First-principles data

[PET-OMAD-S (machine-learned potential)] Mg3CdSe4 (space group P-43m): volume = 26.7 Å³/atom
[r²SCAN] SrLaPt2P2 (strontium lanthanum platinum phosphide) (space group P-3m1, no. 164): volume = 21.6 Å³/atom
[PBEsol] Nb2Co (space group I4/mmm): volume = 15.1 Å³/atom
[r²SCAN] Zr3AlC2N2 (space group P3m1): volume = 13.9 Å³/atom
[WC] Mg3CdZn2Se6 (magnesium cadmium zinc selenide) (space group P3m1, no. 156): volume = 25.7 Å³/atom
[BLYP] ordered Hf0.75Zr0.25 (space group Cmmm, no. 65): volume = 23.3 Å³/atom
[HSE06] Ir-Zn-Zr-Al compound Ir6Zn3ZrAl2 (space group Immm, no. 71): volume = 14.1 Å³/atom
[PET-OMAD-S (machine-learned potential)] AlB2N3 (space group Imm2, no. 44), pressurized to 20 GPa: volume = 6.8 Å³/atom
[PBE0-1/3+SOC] Li3H2F (space group Immm, no. 71): volume = 8.0 Å³/atom
[r²SCAN] strontium zincate (space group R-3m, no. 166), pressurized to 6 GPa: volume = 17.2 Å³/atom; vs lab value: SrZnO2 (Pnma) at ambient pressure: volume 13.90 Å³/atom (diffraction)
[r²SCAN+D3(BJ)] Cu2HgZrSe2Te2 (space group Fmm2), +2% biaxial strain in the (100) plane: volume = 27.2 Å³/atom
[PET-OMAD-S (machine-learned potential)] Pt9Cd2In (space group P-3m1): volume = 15.8 Å³/atom
[PBEsol] Ta2SbAsO10 (space group P-4): volume = 12.8 Å³/atom
[HSE06] Co4P4SeS3 (space group R3, no. 146): volume = 13.3 Å³/atom
[HSE06] Pb4CdS3Se2 (space group I4mm, no. 107): volume = 26.7 Å³/atom
[r²SCAN] Hf4Pt3NiGe4 (space group R3m): volume = 18.6 Å³/atom